Crystal	Space group	Case	Method	Remark	Mean atomic volume [A^3/atom]	lab value
CNTa₂Ti₄	P3̄m1	-	r²SCAN	-	14.1	-
LiHg3O2	R-3m	-	DFT-LDA	-	17.3	-
InAl2F9	P4/mmm	-	GGA-PBEsol	doubtful	14.0	-
O₆PbSnTi₂	P4/mmm	pressure: 3 GPa	GGA-PBE	-	12.1	-
CHf₃N	R3m	-	GGA-PBEsol	-	14.0	-
C₂GeSn₃	P3m1	pressure: 6 GPa	r²SCAN	-	18.7	-
Ag₅CuSn₂	Pm	-3% uniaxial strain parallel to [100]	GGA-PBE	-	18.6	-
MoS₂Te₂W	Cm	-	DFT-LDA	-	21.0	-
GeNi₄Si₃	Pm	+1% uniaxial strain parallel to [010]	SevenNet-0 (machine-learned potential)	-	12.6	-
cuprite-type gold(I) oxide	-	-	r²SCAN	-	17.7	-
L12 FePt₃	-	-	GGA-PBEsol	not the ground state	14.3	volume = 14.42 Å³/atom (diffraction)
Cr₂Hf₄N₇V	C2/m	-	MACE-MPA-0 (machine-learned potential)	-	10.5	-
LaO₆TiY₂	P3m1	-	SevenNet-l3i5 (machine-learned potential)	-	13.5	-
Sr2NbTiO6	P4/mmm	-	SevenNet-0 (machine-learned potential)	-	13.0	-
CeGd₃O₄	Amm2	-	GGA-PBE	-	19.9	-
Al₆PdZn	Pmmm	-1% uniaxial strain parallel to [100]	PET-MAD-S 1.6 (machine-learned potential)	-	15.1	-